ScInGaTiO6 [R3] by r2SCAN+rVV10 -> mean atomic volume 11 Å^3/atom
C18H10Cl2O2S2 [P-1] by r2SCAN+D3(BJ) -> mean atomic volume 11 Å^3/atom; vs lab value: volume 11.20 Å³/atom (130 K, diffraction)
SrGeSe2 [Pmc21] by PBEsol -> mean atomic volume 25 Å^3/atom
CsK2AsO4 [I-42m] by r2SCAN -> mean atomic volume 20 Å^3/atom
TaNbWMo [F-43m] by MS1 -> mean atomic volume 17 Å^3/atom
In3Al2N2P3 [R3m], -2% biaxial strain in the (0001) plane by PET-MAD-S 1.6 (machine-learned potential) -> mean atomic volume 19 Å^3/atom
Ir2CuAl4 intermetallic [R-3m], +1% biaxial strain in the (0001) plane by r2SCAN -> mean atomic volume 15 Å^3/atom
RbMgCuTe2 [I-4m2], +3% uniaxial strain along [110] by PET-OMAD-S (machine-learned potential) -> mean atomic volume 29 Å^3/atom
Mo [Im-3m] by r2SCAN -> mean atomic volume 16 Å^3/atom; vs lab value: volume 15.59 Å³/atom (diffraction)
SrMgAg5 [I-4m2], +0.5% biaxial strain in the (001) plane by r2SCAN -> mean atomic volume 21 Å^3/atom
PdNiAu6 intermetallic [I4/mmm], +1% biaxial strain in the (001) plane by r2SCAN -> mean atomic volume 16 Å^3/atom
HfPtGe (hafnium platinum germanide) [P-62m] by vdW-DF2 -> mean atomic volume 19 Å^3/atom
Cu5In4 intermetallic [I4/mmm] by PET-MAD-S 1.6 (machine-learned potential) -> mean atomic volume 16 Å^3/atom
Mn3Fe6Ni4Pt2 intermetallic [P-1] by r2SCAN (remark: doubtful) -> mean atomic volume 13 Å^3/atom
Ba2IrO4 (barium iridium oxide) [I4/mmm], +2% biaxial strain in the (001) plane by PET-OMat-S (machine-learned potential) -> mean atomic volume 16 Å^3/atom
Ga3AlN2As2 [Pm] by PET-OMat-S (machine-learned potential) -> mean atomic volume 17 Å^3/atom
Ba3In2Bi4 [C2/m], +1% uniaxial strain along [001] by PET-OMAD-S (machine-learned potential) -> mean atomic volume 37 Å^3/atom
Rb2NiF5 (rubidium nickel fluoride) [P4/mmm], spins alternating (110) planes by r2SCAN -> mean atomic volume 18 Å^3/atom
VCrPt6 intermetallic [P4/mmm], +1.5% biaxial strain in the (001) plane by PBEsol -> mean atomic volume 15 Å^3/atom
Nb7Si (niobium silicide) [I4/mmm] by PBEsol -> mean atomic volume 17 Å^3/atom
C6H10N2O4 [Ibam], at 3 GPa by r2SCAN+D4 -> mean atomic volume 7 Å^3/atom; vs lab value: C6H10N2O4 (Ibam) at ambient pressure: volume 8.17 Å³/atom (293 K, diffraction)
C10H6Se2 [P-1], at 1.5 GPa by rVV10 -> mean atomic volume 11 Å^3/atom; vs lab value: C10H6Se2 (P-1) at ambient pressure: volume 12.25 Å³/atom (298 K, diffraction)
AuPF6 [C2/c] by SevenNet-0 (machine-learned potential) (remark: doubtful: it relaxed to a cell whose proportions differ from the given one's by over 8%) -> mean atomic volume 18 Å^3/atom
HgSnN2 (mercury tin nitride) [I-42d] by PBEsol -> mean atomic volume 16 Å^3/atom
Co3Ni7 intermetallic [Amm2], -1% uniaxial strain along [100] by PBEsol -> mean atomic volume 10 Å^3/atom
EuHCl [P4/nmm], +1% uniaxial strain along [110] by PET-OMat-S (machine-learned potential) -> mean atomic volume 19 Å^3/atom
KZnP (potassium zinc phosphide) [P-6m2] by optB88-vdW -> mean atomic volume 24 Å^3/atom; vs lab value: KZnP (P63/mmc): volume 24.48 Å³/atom (diffraction)
MgZn3STe3 [Amm2], +2% uniaxial strain along [100] by r2SCAN -> mean atomic volume 28 Å^3/atom
LaPtIn4Ga2 [P4/mmm], -1.5% biaxial strain in the (001) plane by PBEsol -> mean atomic volume 22 Å^3/atom
Cu2GeTe3 (copper germanium telluride) [Imm2], at 2 GPa by r2SCAN -> mean atomic volume 26 Å^3/atom
In2ZrSe3 (indium zirconium selenide) [P21/m] by r2SCAN+rVV10 -> mean atomic volume 27 Å^3/atom
ScHf3C2Te2 [P-6m2] by PBEsol -> mean atomic volume 17 Å^3/atom